Simulation summary

Compound  Space group  Case  Method  Remark  Result  experimental value
aluminium (Al)  Fm3̄m  freestanding (111) thin film (t = 2.3 nm), 10 monolayers, 300 K, transport along [101̄]  PBEsol on rescaled r2SCAN geometries  not checked against measurements  Sharvin conductance per width GSh/W at a Fermi-level offset of -0.2 eV 35.2 G₀/nm; Sharvin conductance per width GSh/W at a Fermi-level offset of -0.1 eV 35.8 G₀/nm; Sharvin conductance per width GSh/W at a Fermi-level offset of +0.1 eV 34.4 G₀/nm; Sharvin conductance per width GSh/W at a Fermi-level offset of +0.2 eV 36.9 G₀/nm  -
OH-terminated amorphous Al₂O₃ (7.2 OH nm⁻²)  -  reaction [C4H7O2]* + Mo(CO)6 → [C4H7O2]Mo(CO)5* + CO at a full inhibitor layer of butanoic acid (bound by nPrCOOH + OH* → C4H7O2* + H2O; 4.5 per nm²), less one molecule per cell,, lateral cell area 1.11 nm², under 10 Pa of gas  transition-state theory on r2SCAN+rVV10  not checked against measurements; an unconfirmed saddle; one patch of a glass that a learned potential made; the reference layer relaxed to a lower form; the slab has a lower form; with estimated vibrations  lg(r_net / s⁻¹) per site, competing pathways excluded, T = 150 °C -10.8; lg(r_net / s⁻¹) per site, competing pathways excluded, T = 250 °C -8.9; lg(r_net / s⁻¹) per site, competing pathways excluded, T = 350 °C -7.6  -
the reaction CH3C* → CH2C* + H* on Si-terminated NiSi2(111)  -  -  harmonic transition-state theory on optB88-vdW//rev-vdW-DF2  the same calculation in rev-vdW-DF2 missed its lab check on barriers  log10 of the rate constant of the forward reaction in s⁻¹ at 200 °C 3.8; log10 of the rate constant of the forward reaction in s⁻¹ at 300 °C 5.4; log10 of the rate constant of the forward reaction in s⁻¹ at 400 °C 6.5; log10 kb (s⁻¹ per site, unit coverages) at 300 °C 4.8  -
Cu₂HfIn  Fm3̄m  -  DFT (r2SCAN)  -  lattice constant a 6.3496 angstrom  a = 6.351 Å (single crystal, single-crystal X-ray diffraction)
clean tungsten (110) surface  -  reaction MoF6 → MoF5* + F* at a full inhibitor layer of acetic acid (bound by AcOH → C2H3O2* + ½ H2; 7.4 per nm²), in-plane cell area 1.48 nm²  rev-vdW-DF2//r2SCAN+rVV10  not checked against measurements; a higher saddle may lie on the way; the adsorbed precursor is ionized, so this holds only at about one per cell; the inhibitors move aside, over an unknown barrier  Ea from the adsorbed state 3.98 eV  -
a-InZnO (In:Zn = 1:5)  -  O atom (bonded to 1 In and 3 Zn; 2.57 Å from the defect) at an O vacancy holding one H (charge +1; as H on metal; the missing O was bonded to 1 In and 3 Zn; nearest metals Zn at 1.9 Å, Zn at 2.0 Å, In at 2.4 Å, Zn at 2.8 Å and Zn at 3.1 Å)  HSE06 on r2SCAN geometries  such values missed their lab check; a learned potential made the glass; the sign means little, as η is near 1  ¹⁷O quadrupolar coupling constant C_Q -2.66 MHz  -
methylated amorphous SiO₂ with 2.8 Si-CH₃/nm² and 1.4 OH/nm² (model of SiOCH)  -  (dimethylamino)dimethyl(octyl)silane adsorbed, in-plane cell area 2.90 nm²  transition-state theory on rev-vdW-DF2//r2SCAN+rVV10  not checked against measurements; one patch of a glass that a learned potential made; the slab may have a lower form  Arrhenius desorption activation energy of the intact molecule at 250 °C 0.91 eV; decadic logarithm of the molecular desorption rate constant in s⁻¹ at 150 °C 10.1; decadic logarithm of the molecular desorption rate constant in s⁻¹ at 250 °C 12.2  -
sulfur at the Σ7 (321)[1̄11] symmetric tilt grain boundary in fcc rhodium  -  most compressed Rh substitutional site, solute coverage 1/0.81 nm⁻²  DFT (r2SCAN)  this method missed its lab check  solute segregation energy, referenced to a substitutional site in bulk Rh (negative values favour segregation) -0.16 eV  -
gas-phase reaction Al(C2H5)2I → Al(C2H5)I + C2H5  -  -  a collision-limit estimate on ωB97M-V//PBE0-D3(BJ) with Lindemann falloff  not checked against measurements  lg(k_upper / s⁻¹) at 300 °C, 100 Pa of N₂ -8.9  -
nickel monoaluminide (NiAl)  Pm3̄m  pair of substitutional Ti on the Al site and off-centre substitutional C on the Ni site, CsCl structure, 108-atom host supercell, relaxed distance 1.96 Å, ideal site distance 2.48 Å, 3 common host neighbors, C with 1 Ni and 3 Al neighbors  DFT (r2SCAN)  not checked against measurements; the lone C has another site of nearly the same energy; may include binding to the vacancy beside C  binding energy (positive for attraction) 0.895 eV  -
gallium(III) arsenide (GaAs)  -  Si_Ga-V_As associate, net magnetization 1 μB (q = +1), 0 μB (q = 0)  DD-r2SCAN  one charge is never the lowest (negative U); such values missed their lab check  free-to-bound emission linewidth at 0 K (electron capture in charge state +1) 0.20 eV  -
gas-phase reaction BaEt2 → BaEt + Et  -  -  ωB97M(2)//PBE0-D3(BJ)  not checked against measurements  BDE_298 174.4 kJ mol⁻¹  -
anatase titania  I4₁/amd  V_Ti defect, charge -3, spin 1/2, about C2v symmetry, nucleus: O with 3 Ti at 1.94 to 1.99 Å, 2.66 Å from the atom with the most spin, mean of 4 alike  hybrid DFT (HSE06)  this charge is never the stable one  principal component of A(¹⁷O) with the smallest absolute value -3.35 MHz; ¹⁷O principal hyperfine coupling constant (middle by magnitude) -3.60 MHz; principal component of A(¹⁷O) with the largest absolute value -25.2 MHz; core-polarization contribution to the ¹⁷O isotropic hyperfine coupling constant 6.04 MHz  -
NH₃(ads) on Cl-precovered Mo(110) with an Cl areal density of 8.9 × 10^14 cm⁻²  -  slab cell with a surface area of 1.12 nm²  optB88-vdW//rev-vdW-DF2  the same calculation in rev-vdW-DF2 missed its lab check on clean surfaces; the layer rearranges into a higher form than its reference, and a lower one may exist  adsorption energy ΔE_ads (exothermic negative) -0.44 eV; shift in adsorption energy vs. the clean surface (positive if weaker) 0.68 eV  -
amorphous In-Ga-Zn oxide (In:Ga:Zn = 1:3:2)  -  Ga atom (bonded to 5 O; 3.05 Å from the defect) at interstitial H (charge -1; as a hydroxyl; nearest metals Zn at 2.4 Å, In at 2.7 Å, In at 2.8 Å, Ga at 2.8 Å and Ga at 3.0 Å)  DFT (r2SCAN)  not checked against measurements; a learned potential made the glass; it may ionize in a larger cell; metals trap two of the electrons, and in HSE06 such forms are almost never as stable as charge +1; without the cell's charged background, about 0.2 eV higher per unit of positive charge; with the core hole its sign may differ  Ga 1s BE shift (initial state only) vs. mean Ga BE of the defect-free film -0.19 eV; defect-induced initial-state shift in the Ga 1s binding energy of the same atom 0.01 eV  -
F-terminated Si(100)-(2×1) (one F per dimer atom)  -  etch step (*Si)CF3 + HF(g) → *SiF + CHF3(g) (HF breaking the last C-Si back bond; once the site has reacted with 2 F2; C in place of the reacting Si atom), A_cell = 1.18 nm²  RPBE//r2SCAN+rVV10  not checked against measurements  energy change on adsorption of the intact reactant (negative if bound) 0.12 eV  -
SiMe3F adsorbed on TiN(111), with a full layer of NH in the places of the next N  -  molecularly adsorbed at 1.08 per nm²  r2SCAN+rVV10  an idealized termination  adsorption-induced deformation energy of the surface 0.02 eV; E_def(adsorbate) 0.00 eV; E_int between the deformed adsorbate and surface -0.46 eV; non-local dispersion part of the adsorption energy -0.33 eV  -
wurtzite-structure GaN containing 25 at.% zinc and 25 at.% silicon relative to total cations  -  relaxed lattice parameters and positions (zero stress), one Ga₂₄Zn₁₂Si₁₂N₄₈ SQS, no configurational averaging  hybrid DFT (HSE06)  not checked against measurements  √(C33^D/ρ) 8.54 km/s  -
the reaction CH3C(O)O* → CH2C(O)O* + H* on Ir(211)  -  -  harmonic transition-state theory on r2SCAN+rVV10//rev-vdW-DF2  the same calculation in rev-vdW-DF2 missed its lab check on barriers  log10 of the rate constant of the forward reaction in s⁻¹ at 200 °C -0.8; log10 of the rate constant of the forward reaction in s⁻¹ at 300 °C 1.4; log10 of the rate constant of the forward reaction in s⁻¹ at 400 °C 3.0; log10 kb (s⁻¹ per site, unit coverages) at 300 °C 3.2  -
K single atom on pristine GaSe monolayer, free-standing  -  -  r2SCAN+rVV10  not checked against measurements  out-of-plane migration barrier through the layer from the landing site 2.97 eV  -
amorphous In-Ga-Zn oxide (In:Ga:Zn = 1:3:6)  -  Zn atom (bonded to 3 O; to 4 O without the defect; 1.78 Å from the defect) at an O vacancy (charge 0; the missing O was bonded to 1 In, 2 Ga and 1 Zn; nearest metals Ga at 1.6 Å, Ga at 1.7 Å, Zn at 1.8 Å, In at 2.8 Å and Ga at 3.2 Å)  DFT (r2SCAN)  not checked against measurements; a learned potential made the glass; with the core hole its sign may differ  Zn 1s BE shift (initial state only) vs. mean Zn BE of the defect-free film 0.81 eV; defect-induced initial-state shift in the Zn 1s binding energy of the same atom 0.69 eV  -
Al substituting for one Si atom in the top layer of Si/Ti-terminated TiSi(210)  -  axes b < c < a  r2SCAN+rVV10 on rescaled rev-vdW-DF2 geometries  the same calculation in rev-vdW-DF2 missed its lab check on pure metals  substitutional formation energy E_form (Al supplied by solid aluminum, Si removed to solid silicon) 1.14 eV; ΔE_seg (this site minus the equivalent site at 5.0 Å depth) 0.18 eV  -
CdNa₂Pb  F4̄3m  structure optimized with r2SCAN  HSE06 + Boltzmann transport with a constant relaxation time  the same calculation in r2SCAN missed its lab check on Hall coefficients for a constant mean free path  ordinary low-field Hall coefficient RH at 295 K (negative for electrons) -52.9 ×10⁻¹⁰ m³/C  -
amorphous InGaZnO4  -  Zn atom (bonded to 4 O; 3.82 Å from the defect) at an O vacancy (charge +2; the missing O was bonded to 1 In, 1 Ga and 1 Zn; nearest metals Zn at 2.0 Å, Ga at 2.3 Å, In at 2.5 Å, Ga at 3.1 Å and Ga at 3.3 Å)  HSE06 on r2SCAN geometries  such values missed their lab check; a learned potential made the glass  ⁶⁷Zn quadrupole coupling constant (C_Q) -10.5 MHz  -
gaseous RuI4  -  name: ruthenium tetraiodide  CCSD(T)//ωB97X-D3(BJ)  not checked against measurements; a ground state's spin is unsure; probably a little low, as the bonds to iodine come out too short  first VDE of the corresponding monoanion 4.08 eV  -
CN* on Si-terminated IrSi(011) (axis setting b < a < c)  -  slab cell with a surface area of 1.57 nm²  r2SCAN+rVV10//rev-vdW-DF2  not checked against measurements  mean energy of formation per adspecies at a surface density of 0.6 nm⁻², relative to CH₄(g), NH₃(g) and H₂(g) 2.66 eV; mean energy of formation per adspecies at a surface density of 2.5 nm⁻², relative to CH₄(g), NH₃(g) and H₂(g) 2.66 eV; mean energy of formation per adspecies at a surface density of 5.1 nm⁻², relative to CH₄(g), NH₃(g) and H₂(g) 2.74 eV; mean energy of formation per adspecies at a surface density of 10.2 nm⁻², relative to CH₄(g), NH₃(g) and H₂(g) 3.00 eV  -
osmium (Os)  P6₃/mmc  B interstitial at the (0001) I2 stacking fault  PBEsol on r2SCAN geometries  not checked against measurements  segregation energy for the most stable site in the planar fault, with negative values meaning binding -1.758 eV  -
CO2 adsorbed on bare Co(0001)  -  coverage 1.19 per nm², intact  r2SCAN+rVV10  this method missed its lab check  adsorbate binding energy Eb (more negative = stronger binding) -0.23 eV  -
gaseous BMe2Et⁺  -  doublet, cation of: ethyldimethylborane  ωB97X-D3(BJ)  -  shortest B–C bond length (central atom to ligand) 1.524 angstrom; longest B–C distance from the central atom to a ligand 1.888 angstrom; smallest angle subtended at boron by two bonded carbon atoms 108 °; ∠(C–B–C)_max 140 °  -
SiBrCH3 adsorbed on Si-terminated hexagonal MoSi2(10-11)  -  -  rev-vdW-DF2  this method missed its lab check; some starts fell apart, so it may be short-lived  formation energy w.r.t. CH₄(g) + SiH₄(g) + HBr(g) + H₂(g) -1.65 eV  -
an isolated pair of neutral Al and Zr atoms  -  lowest electronic state found, relative to the separate atoms  scalar-relativistic MP2  not checked against measurements  interatomic potential energy U(r) at r = 1.2 Å 46.77 eV; interatomic potential energy U(r) at r = 1.3 Å 30.66 eV; interatomic potential energy U(r) at r = 1.4 Å 20.20 eV; interatomic potential energy U(r) at r = 2 Å 1.101 eV; interatomic potential energy U(r) at r = 2.2 Å -0.636 eV; interatomic potential energy U(r) at r = 2.4 Å -1.396 eV  -
monoclinic hafnium dioxide  -  V_Hf-V_O associate, S = 1/2 center of charge -3 and roughly C1 symmetry, on the O site coordinated by 3 Hf at 2.08 Å on average  PBEsol on HSE06 geometries  -  spin population summed over all Hf atoms 0.68 electrons; spin population summed over all O atoms 0.32 electrons  -